DFT results

Q: What does MS2 give for CeB4 in P4/mbm (remark: in its own antiferromagnetic order)?
A: The net moment is 0.0 μB/atom.

Q: What does PBE+U give for Cr2K3P3S12 in P21/c (remark: it relaxed far from the starting structure)?
A: The net moment is 0.3 μB/atom.

Q: What does PBE+D3 give for bcc Nb?
A: The net moment is 0.0 μB/atom.

Task: estimate the revPBE+D3 result for Cu2CeSi2 in I4/mmm.
Answer: net moment 0.0 μB/atom

Q: What does revPBE give for rock salt NbC?
A: The net moment is 0.0 μB/atom.

Experiment gives Fe3C (Pnma) a saturation moment per atom of 1.2 μB (cementite, 291 K, average per Fe atom at 18 C).
Task: estimate the DFT-r2SCAN result for theta-Fe3C.
Answer: net moment 1.8 μB/atom

Measurements on Rh2Sm (Fd-3m) find a saturation moment per atom of 0.11 μB (polycrystal, 2 K, vibrating sample magnetometry at 5 T).
Q: What does revPBE give for C15 Rh2Sm (remark: 4f moments left out)?
A: The net moment is 0.0 μB/atom.

Task: estimate the r²SCAN-L result for Zr5Ge3 in P63/mcm.
Answer: net moment 0.0 μB/atom

Q: What does optB86b-vdW give for LiNiPO4 in Pnma (remark: in its own antiferromagnetic order)?
A: The net moment is 0.0 μB/atom.

Task: estimate the vdW-DF2 result for rock-salt CoO in Fm-3m (remark: in its own antiferromagnetic order).
Answer: net moment 0.0 μB/atom

Q: What does SCAN give for fluorite-type LaH2 in Fm-3m?
A: The net moment is 0.0 μB/atom.

Q: What does r²SCAN+rVV10 give for blue vitriol (CuSO4·5H2O)?
A: The net moment is 0.0 μB/atom.

Task: estimate the r²SCANh result for KOs2O6 in Fd-3m (remark: in its own antiferromagnetic order).
Answer: net moment 0.0 μB/atom

Experiment gives FeSi (phase not stated) a saturation moment per atom of 0.1 μB (5 K, disordered alloy, per Fe atom, magnetisation measurements).
Q: What does MS2 give for epsilon-FeSi?
A: The net moment is 0.0 μB/atom.

Q: What does r²SCAN+U give for FeSb2O4 in P42/mbc (remark: in its own antiferromagnetic order)?
A: The net moment is 0.0 μB/atom.

In the lab, TiFe2O4 (spinel, Fd-3m) shows a saturation moment per atom of 0.0514 μB.
Task: estimate the DFT-PBE result for TiFe2O4 in Imma.
Answer: net moment 0.0 μB/atom

Q: What does rev-vdW-DF2 give for Fe2BaSe3 in Pnma (remark: in its own antiferromagnetic order)?
A: The net moment is 0.0 μB/atom.

Task: estimate the revTPSS result for AgYbGe in P-62m.
Answer: net moment 0.0 μB/atom

Q: What does vdW-DF-cx give for Fe2Ca3Si3O12 in Ia-3d (remark: in its own antiferromagnetic order)?
A: The net moment is 0.0 μB/atom.

Task: estimate the rev-vdW-DF2 result for inverse spinel Ga2CoO4 in Imma (remark: in its own antiferromagnetic order).
Answer: net moment 0.0 μB/atom

Task: estimate the r²SCAN+rVV10 result for rhombohedral TiF3.
Answer: net moment 0.2 μB/atom

Task: estimate the LAK result for In5RhCe in P4/mmm (remark: in its own antiferromagnetic order).
Answer: net moment 0.0 μB/atom

Q: What does rev-vdW-DF2 give for rock salt CrN (remark: in its own antiferromagnetic order)?
A: The net moment is 0.0 μB/atom.

Task: estimate the r²SCANh result for beta-NiS (remark: in its own antiferromagnetic order).
Answer: net moment 0.0 μB/atom

Task: estimate the vdW-DF3-opt2 result for RuO2 in Pa-3.
Answer: net moment 0.0 μB/atom

Experiment gives YMnO3 (hexagonal, P63cm) a saturation moment per atom of 0.04 μB (in a saturating field, average per Mn over oxygen-deficient strained film on Al2O3 with coexisting ferromagnetic and antiferromagnetic regions, SQUID magnetometry).
Task: estimate the BLYP result for YMnO3 in P63cm (remark: in its own antiferromagnetic order).
Answer: net moment 0.0 μB/atom

Q: What does vdW-DF2 give for Tl-2212 (Cu2CaBa2Tl2O8)?
A: The net moment is 0.0 μB/atom.

Q: What does PBE0 give for C15 Co2Hf in Fd-3m (remark: in its own antiferromagnetic order)?
A: The net moment is 0.0 μB/atom.

Q: What does LAK give for IrHo in Pm-3m (remark: in its own antiferromagnetic order; 4f moments left out)?
A: The net moment is 0.0 μB/atom.

In the lab, GdNi (Cmcm) shows a saturation moment per atom of 3.7 μB (bulk magnetization).
Task: estimate the r²SCAN+rVV10 result for GdNi in Cmcm.
Answer: net moment 3.7 μB/atom

Q: What does rev-vdW-DF2 give for AuBe5-type ZrNi5 in F-43m?
A: The net moment is 0.0 μB/atom.

Q: What does BLYP give for B1 CeN?
A: The net moment is 0.3 μB/atom.